Computed values

HSE06 hybrid DFT gives LaMo₂B₂N (space group I4/mmm) (remark: doubtful: it includes the strain energy of another functional's geometry) a formation energy of -0.53 eV per atom.
SCAN0 gives Al₃BNP₃ (space group Cm) a theoretical band gap of 1.84 eV.
HSE06 hybrid DFT gives LaBiFe₂O₆ (space group R32) (remark: doubtful: the k-points may have missed a band edge, or a crossing of bands) a theoretical band gap of 1.98 eV. In the lab, LaBiFe2O6 (orthorhombic perovskite, Pnma) shows a band gap of 2.17 eV (ceramic, UV-Vis-NIR diffuse reflectance).
r2SCAN meta-GGA gives BaTeSe2 (space group P4mm) (remark: doubtful: the k-points may have missed a band edge, or a crossing of bands) a density of states within about 0.2 eV of the Fermi level of 0.014 states/eV per atom.
HSE06+D3 predicts that C₃S₂ (space group Cmce) (2 GPa) has a volume of 18.8 Å³ per atom.
r2SCAN meta-GGA predicts that LaAlSn₂ (space group P3̄m1) (keeping the LaAlGe₂ lattice) has a density of states within about 0.2 eV of the Fermi level of 0.422 states/eV per atom.
PET-MAD-S 1.6 (machine-learned potential) gives Ba₃Zn₂P₄ (space group C2/m) (remark: without LO-TO splitting) a highest zone-center phonon of 393 cm⁻¹.
LC-ωPBE predicts that Cs₂RbMg₃H₉ (space group R3̄m) (remark: without LO-TO splitting) has a highest zone-center phonon of 1295 cm⁻¹.
DFT (PBEsol) predicts that B₂NP (space group P4̄m2) (remark: doubtful: the gap is so narrow that the bands may be inverted) has an electron effective mass of 0.23 electron masses.
DFT (PBEsol) gives TiCu3In4 (space group P4/mmm) a volume of 17.0 Å³ per atom.
r2SCAN meta-GGA predicts that LuRu₃B₂ (space group P6/mmm) has a resistivity times mean free path, ρλ (along c) of 8.415 10⁻¹⁶ Ω m².
r2SCAN meta-GGA gives KAlSeTe (space group I2₁2₁2₁) ([010] axis strained uniaxially by +1.2%) a longest distance from Te to its first shell of neighbours of 2.628 Å and a mean transverse strain of -0.485 %.